Calculated properties

We ran a Pourbaix diagram (r2SCAN, with tabulated energies of ions and oxides) on MgZr6Sn [P-6m2] (pH: 0) and found that its Gibbs free energy relative to the stable Pourbaix phases at 0.34 V and pH 0 is 6.19 eV/atom, its fraction of non-O, non-H atoms dissolved or released as gas at pH 0 and 0.34 V is 12 % and its Pilling–Bedworth ratio for the O-containing solids formed at pH 0 and 0.34 V is 1.4.